Simulation summary

At the PET-OMat-S (machine-learned potential) level, Hf2N2Se in P6_3/mmc (+1.5% biaxial strain in the (0001) plane) shows an energy relative to the unstrained cell of 7.427 meV/atom and a mean in-plane stress, positive in tension of 5.009 GPa.

According to r2SCAN, Al5Ni in C2/m has a density of states within about 0.2 eV of the Fermi level of 0.365 states/eV per atom, a Drude plasma energy (mean over directions) of 7.528 eV and a resistivity times mean free path, ρλ (mean over directions) of 8.969 10⁻¹⁶ Ω m².

At the r2SCAN level, WAs2 (tungsten diarsenide) in P-6m2 shows a density of 9.633 g/cm³, a mean distance to the nearest neighbour of 2.464 Å, a lattice constant a of 3.486 Å, a lattice constant c of 5.466 Å and a mean distance from the W site to its 6 nearest neighbours of 2.519 Å.

According to r2SCAN, SnGe2C in R3m has a lattice constant a of 3.781 Å, a lattice constant c of 18.76 Å, a density of 5.918 g/cm³, a mean distance to the nearest neighbour of 2.164 Å, a shortest distance from Ge to its first shell of neighbours of 1.998 Å and a longest distance from Ge to its first shell of neighbours of 2.639 Å.

According to HSE06, SnGe4SSe4 in R3m (-3% uniaxial strain along [0001], other dimensions held) has a calculated smallest direct gap of 0.536 eV, an energy relative to the unstrained cell of 2.414 meV/atom and a uniaxial stress, positive in tension of -1.152 GPa.

At the PET-OMat-S (machine-learned potential) level, In2AlY6Mg3 in Immm shows a transverse speed of sound in a polycrystal of 2.536 km/s and an elastic Debye temperature of 283.1 K.

According to r²SCAN+rVV10, In2Ir3CoZr2 in C222 (+3% biaxial strain in the (010) plane) has a volume of 16.7 Å³/atom.

As measured, unstrained GeO2 (P42/mnm) has a volume of 9.21 Å³/atom (diffraction). At the PBEsol level, rutile germanium dioxide in P4_2/mnm (-0.8% uniaxial strain along [001]) shows a volume of 9.4 Å³/atom.

At the r2SCAN level, K3NaAg2Te3 in Amm2 shows a hole mass (harmonic mean over directions) of 0.283 m_e.

According to WC, AlGa2PAs2 in P3m1 has an electron effective mass of 0.07 m_e.

According to r2SCAN, NiWTi2 in Fm-3m (+1.5% uniaxial strain along [001]) has a density of states within about 0.2 eV of the Fermi level of 0.449 states/eV per atom, a mean Fermi velocity of 3.186 10⁵ m/s, an energy relative to the unstrained cell of 2.275 meV/atom and a uniaxial stress, positive in tension of 3.320 GPa.

At the r2SCAN level, ordered Sn0.2Si0.8 in Imma (on the lattice of GeSi4) shows a mean distance to the nearest neighbour of 2.341 Å and a mean distance from the Sn site to its 4 nearest neighbours of 2.571 Å.

According to SevenNet-l3i5 (machine-learned potential), Cs3PS3 in R3m has a lowest optical phonon at the zone centre (negative if imaginary) of 38.99 cm⁻¹.

At the r2SCAN level, TiLi2N2 in P-3m1 shows a static dielectric constant of 156.3.

According to PBEsol, CuAgF6 in R-3 has a lowest optical phonon at the zone centre (negative if imaginary) of 86.40 cm⁻¹.

According to r2SCAN, CaCs2Cl4 in I4/mmm (remark: without LO-TO splitting) has a highest zone-center phonon of 288 cm-1.

According to r²SCAN+D3(BJ), Ca2SrF6 in P-31m has a static dielectric constant of 9.4.

According to TASK, AlCd2LiO4 in I-42m has an electron effective mass of 0.37 m_e.

At the r²SCANh level, stannite InZn2CuS4 in I-42m (+0.8% uniaxial strain along [110]) shows a calculated smallest direct gap of 1.891 eV.

According to PBEsol, CaAuAs in P-6m2 (+1.5% uniaxial strain along [1-100]) (remark: without LO-TO splitting) has a highest zone-center phonon of 192 cm-1.

At the PBEsol level, CdLiCsTe2 in I-4m2 shows a volume of 32.6 Å³/atom.

At the HSE06 level, AlHfC2 in P4/mmm (+2.4% uniaxial strain along [001]) (remark: without LO-TO splitting) shows a highest zone-center phonon of 608 cm-1.

According to HSE06, ordered Cd0.75Hg0.25Te in R3m (at 1 GPa) has a lattice constant a of 4.606 Å, a lattice constant c of 45.09 Å, a density of 6.305 g/cm³, a mean distance to the nearest neighbour of 2.819 Å, a shortest distance from Cd to its first shell of neighbours of 2.818 Å and a longest distance from Cd to its first shell of neighbours of 2.823 Å.

At the PBEsol level, ordered Ag2ZnSiSe2.5S1.5 in P1 shows a bulk modulus of 63 GPa.